Calculated properties

According to r2SCAN meta-GGA, hexagonal Sc6FePd2 (space group P-62m, #189) has a magnetic moment of 0.1 μB/atom.

According to r2SCAN meta-GGA, WRu2Ir (space group Cmcm) has a density of 16.96 g/cm³, an energy above competing phases of -16 meV/atom, a cohesive energy of 7.16 eV/atom and a states at Fermi level of 0.65 per eV per atom.

At the r2SCAN+rVV10 level, rhombohedral CsRb3MgBr6 (space group R-3c, #167) shows a formation energy of -1.9 eV/atom.

At the r2SCAN meta-GGA level, rhombohedral Mg2Ni3Cu (space group R-3m, #166) shows a density of 6.09 g/cm³, an energy above competing phases of 19 meV/atom, a cohesive energy of 3.68 eV/atom and a states at Fermi level of 0.71 per eV per atom.

At the r2SCAN meta-GGA level, hexagonal AcVO4 (space group P6_222, #180) (spin-unpolarized) shows a volume of 19 Å³/atom.

At the r2SCAN meta-GGA level, the (10-11) surface of Mo6Se7 (space group R3) (remark: on the first side of (10−11), with the saddle 0.43 eV below the gas) shows a barrier to splitting gaseous NH3 in r2SCAN of 0.00 eV.

At the r2SCAN meta-GGA level, tetragonal CaYSc2SiAs (space group P4/nmm, #129) shows a shear modulus of 46 GPa and a Young's modulus of 114 GPa.

At the r2SCAN meta-GGA level, NaAlO2 (space group Cm) shows a density of 2.77 g/cm³, an energy above competing phases of 27 meV/atom and a cohesive energy of 5.37 eV/atom. Measurements on NaAlO2 (Pna21) find a density of 2.69 g/cm³.

According to r2SCAN meta-GGA, tetragonal ZrCuGe2(1 0 3) (space group P4/nmm, #129) has a work function of 4.4 eV.

At the r2SCAN meta-GGA level, the (221) surface of Hf3Pt (space group Pm-3n) shows a work function of 3.6 eV.

At the r2SCAN+rVV10 level, hexagonal CsScTe2 (space group P6_3/mmc, #194) shows a density of 5.09 g/cm³, an energy above competing phases of -37 meV/atom and a cohesive energy of 3.99 eV/atom.

At the r2SCAN+rVV10 level, SrPbMo2O8 (space group I-4) shows a density of 5.85 g/cm³, an energy above competing phases of 0 meV/atom and a cohesive energy of 5.72 eV/atom.

At the HSE06 hybrid DFT level, triclinic CuMgWMoO8 (space group P-1, #2) shows a calculated band gap of 3.2 eV.

At the r2SCAN meta-GGA level, boron in an interstitial position in cubic Y8Ru3Pd21 (space group Fm-3m, #225) shows a binding energy of one added B atom of 2.36 eV, a volume that one added B atom takes up of 0.1 Å³ and a change of the cell's net moment with one B atom added of 2.57 μB.

According to derived from HSE06, and from the study of doping limits (r2SCAN+rVV10, against HSE06's band edges), monoclinic Na2GeSe3 (space group P2_1/c, #14) has a span between the two doping limits of 1.53 eV.

According to r2SCAN meta-GGA, cubic HfRu3C (space group Pm-3m, #221) has a magnetic moment of 0.0 μB/atom.

At the r2SCAN meta-GGA level, the (130) surface of Na12Nb4O15(O2) (space group Cm) shows a surface energy of 0.8 J/m2.

At the r2SCAN+rVV10 level, K2Zn3Se4 (space group P-4m2) shows a shear modulus of 22 GPa and a Young's modulus of 57 GPa.

At the r2SCAN meta-GGA level, trigonal CaZn2N2(0001) (space group P-3m1, #164) shows an adsorption energy of whole CH4 in r2SCAN of -0.08 eV.

According to r2SCAN+rVV10, orthorhombic ZrMo3Te6I2 (space group Cmcm, #63) has a magnetic moment of 0.0 μB/atom.

At the r2SCAN+rVV10 level, monoclinic LiSrCaAlO4(1 0 0) (space group P2_1, #4) shows an ionization potential of 4.1 eV.

According to the study of adsorption in HSE06 (starting from r2SCAN's structures), rock-salt ThP(1 0 0) has an adsorption energy of H by HSE06 of 0.33 eV, an adsorption energy of CO by HSE06 of -0.36 eV and an adsorption energy of H less that of CO by HSE06 of 0.68 eV.

At the r2SCAN meta-GGA level, hexagonal SrBe3O4(0001) (space group P6_322, #182) shows a surface energy of 1.0 J/m2.

At the the study of doping limits (r2SCAN, against HSE06's band edges) level, ZnAl2Te4 (space group P-421m) shows a p-type doping limit above the valence-band top of 0.60 eV, a n-type doping limit below the conduction-band bottom of 0.84 eV and a lower doping limit of 0.60 eV.

According to r2SCAN meta-GGA, cubic Tb4TaAl12 (space group Im-3m, #229) (elements: metals) has an energy of the cheapest swap of two unlike atoms of 0.84 eV.

According to r2SCAN+U+rVV10, orthorhombic Cs2W2O7 (space group P2_12_12, #18) has a magnetic moment of 0.0 μB/atom.

At the r2SCAN+rVV10 level, Al3IrTe6 (space group P-31c) shows a density of 4.59 g/cm³, an energy above competing phases of 150 meV/atom and a cohesive energy of 3.73 eV/atom.

According to HSE06 hybrid DFT, cubic NaAg3O4 (space group Pm-3n, #223) has a volume of 13 Å³/atom.

At the a learned potential, on slabs that it relaxed and DFT didn't level, trigonal CaHgSn2P2 (space group P-3m1, #164) (face: (0 0 1)) shows a mean surface energy of the equilibrium shape, from slabs that a learned potential relaxed and DFT didn't of 0.40 J/m², a share of the equilibrium shape on its main form of face, from slabs that a learned potential relaxed and DFT didn't of 38 %, a flatness of the equilibrium shape, from slabs that a learned potential relaxed and DFT didn't of 1.67, an elongation of the equilibrium shape, from slabs that a learned potential relaxed and DFT didn't of 1, a sphericity of the equilibrium shape, from slabs that a learned potential relaxed and DFT didn't of 0.84 and a share of the equilibrium shape on {001}, from slabs that a learned potential relaxed and DFT didn't of 35 %.

At the DFT (PBEsol) level, AlO(OH) (space group C2/m) shows a volume of 8 Å³/atom. When AlO(OH) (Pnma) is measured, the volume is 7.38 Å³/atom (diffraction).

According to r2SCAN meta-GGA, La2Y3TaWO12 (space group C2) has a magnetic moment of 0.0 μB/atom.

According to r2SCAN+rVV10, tetragonal Cu2WTe4(0 0 1) (space group P-42_1c, #114) has a surface energy of 0.1 J/m2.